## RuCuAl2 [P4/mmm], neutral ruthenium on the copper site, supercell size: 32 atoms
DFT (PBE) results
average outward breathing displacement of the defect's nearest neighbours: -0.019 angstrom
largest atomic shift in the host crystal: 0.143 angstrom

## MgZnO2 [R-3m], (10-10) surface, 3.5 Å film
HSE06@PBE results
calculated band-gap energy: 2.95 eV
measured: Mg0.5Zn0.5O (alloy): band gap = 4.5 eV (film, metastable solid solution)

## ZrTaAlC [P-3m1]
DFT (PBE) results
electronic density of states near the Fermi level (within about 0.4 eV): 0.362 states/eV per atom

## GeSi3 [P2/m], neutral silicon vacancy defect (next to 2 Ge and 2 Si), supercell size: 32 atoms
TPSS results
remark: doubtful: the moment doesn't fit the electron count, so bands are partly filled on this k-mesh
net magnetic moment of the simulation cell (spin only): 0.520 μB
max. atomic spin moment m_s: 0.110 μB

## Cs3RbBr2I2 [R-3m]
DFT (PBEsol) results
volume: 49.1 Å³/atom

## Tl2VCS [P-6m2], (11-20) face, 3.5 Å thick film
DFT (PBEsol) results
max. atomic spin moment m_s: 0.789 μB

## PbSnSe2Te [R3m], neutral tellurium vacancy defect, supercell size: 35 atoms
rVV10 results
electronic density of states near the Fermi level (within about 0.4 eV): 0.535 states/eV per atom

## YGe3 [C2/c], zirconium replacing yttrium, 1 out of 8
DFT (PBEsol) results
substitution energy E_sub: 0.27 eV

## Hf2Zr2TiN5 [C2/m], neutral hafnium vacancy defect, vs. pure elements, 30 atoms/cell
MACE-MPA-0 (machine-learned potential) results
defect formation enthalpy ΔH_f: 2.75 eV

## ZrTiN2Cl2 [Pmm2]
PBE+D3(BJ) results
remark: doubtful
directional harmonic mean hole mass ⟨1/m_h*⟩⁻¹: 0.476 m_e

## cubic BaZrO3
WC results
isotropic shear modulus μ (Hill approximation): 100.8 GPa
VRH Young's modulus: 250.0 GPa
elastic stiffness constant C11: 322.9 GPa
elastic stiffness constant C12: 79.02 GPa
elastic stiffness constant C44: 88.72 GPa
Voigt-Reuss-Hill Poisson ratio ν_VRH: 0.240
measured: shear modulus = 103 GPa, Young's modulus = 240.5 GPa (polycrystal, 96% dense, 298 K), Poisson's ratio = 0.237 (polycrystal, 96% dense, 298 K)

## Sb2STe2 [C2/m]
hybrid DFT (HSE06) results
calculated band-gap energy: 0.38 eV

## full-Heusler Co2FeSi, (110) face, 4.0 Å thick film
DFT (PBE) results
E_vac − E_F: 4.73 eV

## Sn2PbO4 [P4_2/mbc]
MACE-MPA-0 (machine-learned potential) results
incompressibility: 42 GPa

## LaYCo2O6 [R32]
DFT (PBE) results
highest zone-center phonon frequency of the computed cell: 605.7 cm-1

## Ga3AlN4 [Pm], neutral oxygen interstitial, supercell size: 32 atoms
DFT (PBEsol) results
largest atomic shift in the host crystal: 0.615 angstrom